DFT results

Q: What does HSE06 give for Al2In4Y3 (No. 12) (remark: doubtful)?
A: The density of states within about 0.2 eV of the Fermi level is 0.290 states/eV per atom.

Task: estimate the PBEsol result for Cd6PtRh2 (No. 164).
Answer: density of states within about 0.2 eV of the Fermi level 0.399 states/eV per atom

Task: estimate the r2SCAN result for HfTi4N5 (Immm).
Answer: density of states within about 0.2 eV of the Fermi level 0.402 states/eV per atom

Q: What does AM05 give for Fe2In3 (No. 164) (+2% (0001) biaxial strain)?
A: The density of states within about 0.2 eV of the Fermi level is 0.526 states/eV per atom, the spin polarisation near the Fermi level is -45.16 % and the largest spin moment on one atom is 2.283 μB.

Q: What does PBEsol give for Co2YZn (No. 51)?
A: The density of states within about 0.2 eV of the Fermi level is 1.221 states/eV per atom, the spin polarisation near the Fermi level is -47.20 % and the largest spin moment on one atom is 1.294 μB.

Q: What does LDA give for Ga2In6N (No. 225) (cell parameters taken from Sc6Ga2N) (remark: doubtful)?
A: The density of states within about 0.2 eV of the Fermi level is 0.289 states/eV per atom.

Q: What does PBEsol give for silver (No. 229) (pressurized to 2 GPa)?
A: The density of states within about 0.2 eV of the Fermi level is 0.275 states/eV per atom, the mean Fermi velocity is 13.85 10⁵ m/s, the elastic constant C11 is 119.8 GPa, the elastic constant C12 is 130.7 GPa and the elastic constant C44 is 76.31 GPa.

Task: estimate the vdW-DF3-opt1 result for 1T-titanium diselenide (No. 164) (+0.75% uniaxial deformation along [1-100]).
Answer: density of states within about 0.2 eV of the Fermi level 0.311 states/eV per atom and mean Fermi velocity 3.379 10⁵ m/s

Task: estimate the N12 result for CrFe3S6 (No. 148).
Answer: density of states within about 0.2 eV of the Fermi level 0.842 states/eV per atom, spin polarisation near the Fermi level 20.74 % and largest spin moment on one atom 1.607 μB

Q: What does PBEsol give for Co2GeSiSr (No. 107) (cell parameters taken from SrRh2SiGe)?
A: The density of states within about 0.2 eV of the Fermi level is 0.665 states/eV per atom, the spin polarisation near the Fermi level is 29.82 % and the largest spin moment on one atom is 0.320 μB.

Task: estimate the PBEsol result for MoRu5 (No. 65) (-2% (001) biaxial strain).
Answer: density of states within about 0.2 eV of the Fermi level 1.039 states/eV per atom, energy relative to the unstrained cell 17.23 meV/atom and mean in-plane stress, positive in tension -10.05 GPa

Task: estimate the LDA result for Al7CdSr2 (No. 115).
Answer: density of states within about 0.2 eV of the Fermi level 0.224 states/eV per atom

Q: What does mBEEF give for CoPd3 (No. 194) (under biaxial strain of +1.5% in the (0001) plane, other dimensions fixed)?
A: The density of states within about 0.2 eV of the Fermi level is 1.140 states/eV per atom, the spin polarisation near the Fermi level is -77.17 % and the largest spin moment on one atom is 2.290 μB.
As measured, unstrained CoPd3 (alloy, Fm-3m) has an ordered moment of 2 μB (for Co, neutron diffuse scattering).

Q: What does PBEsol+SOC give for FeHfNi6 (No. 123) (-1% uniaxial deformation along [001])?
A: The density of states within about 0.2 eV of the Fermi level is 0.544 states/eV per atom, the largest spin moment on one atom is 2.973 μB and the largest orbital moment on one atom, in size is 0.060 μB.

Q: What does LDA give for Ag5Cu3 (I4mm) (-3% uniaxial strain along [100], other dimensions held)?
A: The density of states within about 0.2 eV of the Fermi level is 0.247 states/eV per atom.

Task: estimate the r2SCAN result for CoPd2 (No. 71) (under biaxial strain of +2.25% in the (001) plane, other dimensions fixed).
Answer: density of states within about 0.2 eV of the Fermi level 0.608 states/eV per atom, mean Fermi velocity 4.948 10⁵ m/s, spin polarisation near the Fermi level -58.25 %, largest spin moment on one atom 2.284 μB, energy relative to the unstrained cell 16.23 meV/atom and mean in-plane stress, positive in tension 7.912 GPa

Q: What does vdW-DF give for Ba2CaNbS6 (No. 12)?
A: The density of states within about 0.2 eV of the Fermi level is 0.827 states/eV per atom.

Q: What does PBEsol give for ClCoIO2Sr2 (No. 107)?
A: The density of states within about 0.2 eV of the Fermi level is 0.449 states/eV per atom, the spin polarisation near the Fermi level is -79.79 % and the largest spin moment on one atom is 1.941 μB.

Q: What does PBEsol give for CuAl2-type dimolybdenum boride (-0.5% uniaxial deformation along [001])?
A: The density of states within about 0.2 eV of the Fermi level is 0.697 states/eV per atom, the energy relative to the unstrained cell is 0.371 meV/atom and the uniaxial stress, positive in tension is -1.832 GPa.

Task: estimate the PBEsol result for NaVS2 (R3m) (+2% uniaxial strain along [11-20], other dimensions held) (remark: not the ground state).
Answer: density of states within about 0.2 eV of the Fermi level 1.015 states/eV per atom, mean Fermi velocity 0.865 10⁵ m/s, spin polarisation near the Fermi level 99.65 %, largest spin moment on one atom 1.828 μB, energy relative to the unstrained cell 1.260 meV/atom and uniaxial stress, positive in tension 1.522 GPa

Task: estimate the r2SCAN result for AuMgSi2Sr (No. 119).
Answer: density of states within about 0.2 eV of the Fermi level 0.224 states/eV per atom, shear modulus (Hill average) 52.93 GPa, Young's modulus (Hill average) 128.6 GPa, elastic constant C11 137.3 GPa, elastic constant C12 34.95 GPa and elastic constant C13 44.64 GPa

Q: What does PBEsol give for cubic trivanadium silicide (+1.5% shear deformation between [110] and [001])?
A: The density of states within about 0.2 eV of the Fermi level is 1.505 states/eV per atom, the energy relative to the unstrained cell is 0.529 meV/atom and the shear stress is 1.007 GPa.

Q: What does WC give for AsSeTa (No. 129) (cell parameters taken from UAsSe)?
A: The density of states within about 0.2 eV of the Fermi level is 0.743 states/eV per atom.

Q: What does optB88-vdW give for rutile TaO2 (P42/mnm) (-2.4% biaxial strain in the (110) plane)?
A: The density of states within about 0.2 eV of the Fermi level is 0.347 states/eV per atom.

Q: What does GFN1-xTB (tight binding) give for TiS2 (P63/mmc) (remark: doubtful: it relaxed to a cell whose proportions differ from the given one's by over 8%)?
A: The density of states within about 0.2 eV of the Fermi level is 1.321 states/eV per atom and the energy relative to the octahedral (1T) structure is 139.5 meV/atom.

Task: estimate the HISS+SOC result for PbV5 (No. 65).
Answer: density of states within about 0.2 eV of the Fermi level 0.432 states/eV per atom

Q: What does r2SCAN+rVV10 give for Co2NiPtRu4 (No. 38)?
A: The density of states within about 0.2 eV of the Fermi level is 0.975 states/eV per atom, the spin polarisation near the Fermi level is 13.25 % and the largest spin moment on one atom is 1.868 μB.

Task: estimate the HISS result for Ru2Si2U (No. 139) (remark: not the ground state).
Answer: density of states within about 0.2 eV of the Fermi level 0.297 states/eV per atom, spin polarisation near the Fermi level 3.49 % and largest spin moment on one atom 1.989 μB
As measured, it has an ordered moment of 0.03 μB (CeCu2Si2 type, for U).

Task: estimate the r2SCAN+SOC result for AsPbRh2 (No. 26) (cell parameters taken from Rh2GeAs).
Answer: density of states within about 0.2 eV of the Fermi level 0.224 states/eV per atom

Q: What does PBEsol give for CoIrMoRh (No. 47)?
A: The density of states within about 0.2 eV of the Fermi level is 1.005 states/eV per atom, the mean Fermi velocity is 3.156 10⁵ m/s, the shear modulus (Hill average) is 174.9 GPa, the Young's modulus (Hill average) is 443.4 GPa, the Poisson's ratio (Hill average) is 0.268 and the longitudinal speed of sound in a polycrystal is 6.230 km/s.

Q: What does GAM give for CuMn2Pd5 (No. 139)?
A: The density of states within about 0.2 eV of the Fermi level is 0.593 states/eV per atom, the spin polarisation near the Fermi level is -21.39 % and the largest spin moment on one atom is 4.201 μB.

Task: estimate the PBEsol result for NbRu2V3 (No. 123).
Answer: density of states within about 0.2 eV of the Fermi level 1.114 states/eV per atom, shear modulus (Hill average) 72.98 GPa, Young's modulus (Hill average) 198.9 GPa, elastic constant C11 346.6 GPa, elastic constant C12 214.2 GPa and elastic constant C13 167.9 GPa